Computed values

PBE gives NbRuAgAl [F-43m] a crystal density of 8.526 g/cm3, a mean nearest-neighbour distance of 2.750 Å, an a of 6.351 Å and an average nearest-neighbor distance at the 8-coordinate Nb site of 2.750 Å.
r2SCAN gives Ni₃Sn₂Sb₂ [C2/m, no. 12] (uniaxial strain ε = +1.5% along [001]) a mean atomic volume of 18.2 Å³/atom.
PBE predicts that SnSiO₄ [C222₁, no. 20] has a hole conductivity effective mass (directional harmonic mean) of 4.083 mₑ, a G_Hill of 17.34 GPa, a polycrystalline Young's modulus (Hill) of 36.55 GPa, a Poisson's ratio (Voigt–Reuss–Hill average) of 0.054, an isotropic aggregate V_P of 3.317 km/s and an aggregate shear-wave velocity V_S of 2.277 km/s.
PBEsol gives lanthanum indate [R3̄c, no. 167] (uniaxial strain ε = +2% along [0001]) a mean lateral strain ε_lat of -0.445 %.
PBE+D4 gives zinc-blende gallium antimonide a mean atomic volume of 29.0 Å³/atom.
GW (G0W0@PBEsol) predicts that NaAgBr2 [P4/mmm] has a calculated energy gap of 2.26 eV.
LDA gives cubic lead hafnate a Poisson's ratio (Voigt–Reuss–Hill average) of 0.286, an isotropic aggregate V_P of 5.463 km/s, an aggregate shear-wave velocity V_S of 2.991 km/s and a Debye temperature from elastic constants of 415.9 K.
GW (G0W0@PBE) gives CaSrO₄ [I422, no. 97] a calculated energy gap of 5.06 eV.
HSE06@PBE gives Ga2O3 [R-3] a calculated minimum direct band gap of 4.590 eV. In the lab, Ga2O3 (β, monoclinic, C2/m) shows a smallest direct gap of 4.76 eV.
PBE+D3(BJ) gives Mo₃WS₈ [Pmm2, no. 25] (biaxially strained by +1.6% in the (010) plane) a largest Mo–ligand distance in the first coordination shell of 2.419 Å and a lattice strain Δd/d_0 of the (010) planes of -0.531 %.
PBEsol predicts that PdS2 [I41/amd] has a calculated energy gap of 0.00 eV. When PdS2 (Pbca) is measured, the band gap is 0.8 eV (powder, upper end of quoted experimental range 0.7-0.8 eV).
PET-MAD-S 1.6 (machine-learned potential) predicts that Pt₃Ni₃Sn₂ [P4̄m2, no. 115] has a mean atomic volume of 14.6 Å³/atom.